## Nd$_6$C$_3$F$_2$ [C2/m]
DFT-HSE06 results
energy of formation: -1.18 eV/atom

## Sr$_2$FeUO$_6$ [P2$_1$/c]
r2SCAN+U results
energy of formation: -3.08 eV/atom

## NaSr$_2$LaTi$_4$O$_{12}$ [P-42m]
DFT-HSE06 results
energy of formation: -3.22 eV/atom

## Mg3Ag2 [I4/mmm]
r2SCAN+rVV10 results
energy of formation: -0.16 eV/atom

## In$_3$SbTe$_3$ [Cm]
r2SCAN+rVV10 results
energy of formation: -0.35 eV/atom

## β-Y$_2$Si$_2$O$_7$
DFT-r2SCAN results
energy of formation: -3.50 eV/atom

## Y$_2$ThCo [Pnma]
DFT-r2SCAN results
energy of formation: -0.10 eV/atom

## KV$_2$Te$_3$ [P2$_1$/m]
r2SCAN+rVV10 results
energy of formation: -0.71 eV/atom

## In$_2$SiO$_5$ [I4$_1$/amd]
DFT-r2SCAN results
energy of formation: -2.24 eV/atom

## Ca$_2$Pd$_3$Sb$_4$ [I4/mmm]
DFT-r2SCAN results
energy of formation: -0.77 eV/atom

## Y$_3$Al$_2$ [P4$_2$/mnm]
DFT-r2SCAN results
energy of formation: -0.40 eV/atom
measured: formation enthalpy -0.4859 eV/atom (Calvet calorimetry)

## CeFe2Al8 [Pbam]
DFT-r2SCAN results
energy of formation: -0.35 eV/atom

## Sc$_4$Bi$_3$Se [P-6m2]
r2SCAN+rVV10 results
energy of formation: -1.07 eV/atom

## Co$_2$Ge [Pnma]
r2SCAN+rVV10 results
energy of formation: -0.02 eV/atom

## YPt$_4$ [Imma]
DFT-PBEsol results
energy of formation: -0.76 eV/atom

## CuMg$_2$InS$_4$ [I-42m]
HSE06+D3 results
energy of formation: -1.10 eV/atom

## Li$_4$NiFe$_3$(PO$_4$)$_4$ [Pm]
r2SCAN+U results
energy of formation: -2.34 eV/atom

## ABW-type RbAlSiO$_4$
DFT-r2SCAN results
energy of formation: -3.02 eV/atom

## MgHgGe2P4 [I-4]
r2SCAN+rVV10 results
energy of formation: -0.20 eV/atom

## Th3IrTe2 [P4/mmm]
r2SCAN+rVV10 results
energy of formation: -0.98 eV/atom

## Zr$_5$InBi$_3$ [P6$_3$/mcm]
r2SCAN+rVV10 results
energy of formation: -0.51 eV/atom

## Ce3Sn7 [Cmmm]
DFT-r2SCAN results
energy of formation: -0.63 eV/atom

## TaIr4Al3 [P4/mmm]
DFT-r2SCAN results
energy of formation: -0.84 eV/atom

## CaAl$_2$P$_2$ [P6$_3$/mmc]
r2SCAN+rVV10 results
energy of formation: -0.89 eV/atom

## NaSi$_3$BO$_8$ [P-1]
DFT-r2SCAN results
energy of formation: -2.86 eV/atom

## Ca$_8$N$_5$ [C2/m]
DFT-r2SCAN results
energy of formation: -0.88 eV/atom

## Sc$_3$As$_2$S [Immm]
DFT-PBEsol results
energy of formation: -1.64 eV/atom

## Ta$_3$Ir$_4$Al [P4/mmm]
DFT-r2SCAN results
energy of formation: -0.77 eV/atom

## Ba$_3$TiTa$_4$O$_{15}$ [Pc]
DFT-r2SCAN results
energy of formation: -3.30 eV/atom

## Hf$_3$SiO$_8$ [C2]
DFT-r2SCAN results
energy of formation: -3.57 eV/atom

## Sc$_3$Ni$_2$Zn$_3$ [Cmcm]
DFT-r2SCAN results
energy of formation: -0.39 eV/atom

## CaBi$_2$Ta$_2$O$_9$ [Cmc2$_1$]
r2SCAN+rVV10 results
energy of formation: -2.66 eV/atom